DFT results

Ni3Sn4 (C2/m) by PET-OMat-S (machine-learned potential) → cell volume per atom 18 Å³/atom; vs expt.: volume = 17.86 Å³/atom (diffraction)
PdNb2S3Se3 (Cm), ε = +1.6% along [010], all other strain components zero by vdW-DF2 → density of states within about 0.2 eV of the Fermi energy 0.180 states/eV per atom, energy relative to the unstrained structure 2.495 meV atom⁻¹, applied uniaxial stress (σ > 0 for tension) 1.981 GPa
ZnSiSe3 (R3c) by MACE-MPA-0 (machine-learned potential) → formation enthalpy -0.2 eV per atom
scandium nitride (ScN) (F-43m), lattice fixed to that of GaN by r²SCAN → average electronic part of the relative permittivity 6.513, long-wavelength index of refraction (isotropic average) 2.552, ne − no 0.000; vs expt.: ScN (Fm-3m): electronic permittivity = 8.3 (film, spectroscopic ellipsometry); unstrained ScN (Fm-3m): refractive index = 2.46
ordered Sn0.25Ge0.75O2 (Cmmm), -4.5% strain applied along the [001] axis by rigid-ion Morse (force field) → energy relative to the unstrained structure 30.83 meV atom⁻¹, applied uniaxial stress (σ > 0 for tension) -22.61 GPa
Ba2RuMnBi4 (I-4m2) by GGA-PBE (remark: doubtful) → cell volume per atom 31 Å³/atom
YScIn2N4 (P2/m) by GGA-PBEsol → minimum distance from Y to its nearest neighbors 2.337 angstrom, longest center-to-vertex distance in the Y coordination polyhedron 2.342 angstrom
Ca2N (R-3m) by GGA-PBE → density of states within about 0.2 eV of the Fermi energy 0.303 states/eV per atom, mean Fermi speed 4.595 10⁵ m/s
HgZn5S4Se2 (Cm) by HSE06@PBE → calculated smallest direct gap 1.835 eV
MgHg2S2Se (P3m1) by SevenNet-l3i5 (machine-learned potential) (remark: without LO-TO splitting) → highest-frequency Γ mode without LO–TO splitting 287 cm^-1
TaRuO4 (P2_1/c) by GGA-PBEsol → largest local spin magnetic moment μ_spin 0.465 Bohr magnetons
Bi3Sb3Se2STe6, freestanding sheet, in-plane uniaxial ε = +4.5%, ⊥ shortest lattice translation by GGA-PBE → calculated bandgap energy 0.7 eV
Y3InN4 (I4/mmm) by GGA-PBEsol → lowest optical-branch frequency at the BZ center (negative for an imaginary mode) 119.0 cm^-1
NiPd (R-3m) by GGA-PBE → intraband plasma frequency ωp (E ∥ c) 6.517 eV, ρ0λ averaged over transport directions 5.340 10⁻¹⁶ Ω m², ρλ perpendicular to the c-axis 5.457 10⁻¹⁶ Ω m², (ρλ)_c 5.121 10⁻¹⁶ Ω m²
HfTa4NbC6 (P3m1) by GGA-PBE → density of states within about 0.4 eV of the Fermi energy 0.302 states/eV per atom
potassium telluride (K2Te) (Fm-3m) by AM05 → cell volume per atom 46 Å³/atom; vs expt.: volume = 45.15 Å³/atom (diffraction)
InAlP2 (P3m1) by GFN1-xTB (tight binding) → C44 22.49 GPa
RhCo (P3m1) by MACE-MPA-0 (machine-learned potential) → lowest optical-branch frequency at the BZ center (negative for an imaginary mode) 90.21 cm^-1
copper (Cu), at a pressure of 2.5 GPa by GGA-PBEsol → calculated bandgap energy 0.0 eV; vs expt.: Cu (Fm-3m) at ambient pressure: band gap = 0 eV (a metal, no gap)
MnFePtNi (Pmmm), +2.4% uniaxial strain along [100] by LDA → density of states within about 0.2 eV of the Fermi energy 1.345 states/eV per atom, spin polarization near EF 1.58 %, largest local spin magnetic moment μ_spin 2.860 Bohr magnetons
NbSSe, freestanding sheet by GGA-PBEsol → density of states within about 0.2 eV of the Fermi energy 0.888 states/eV per atom
ordered Mg0.2Zn0.8O (I-4m2), +2% (110) biaxial strain by MACE-MPA-0 (machine-learned potential) → cell volume per atom 13 Å³/atom
SnSi5C4Ge2 (P3m1), +3% (10-10) biaxial strain by PBE+D3(BJ) → calculated bandgap energy 0.0 eV
high quartz (silica), +4.5% (0001) biaxial strain by GGA-PBEsol → energy relative to the unstrained structure 23.82 meV atom⁻¹, average in-plane normal stress (+ tensile, − compressive) 6.335 GPa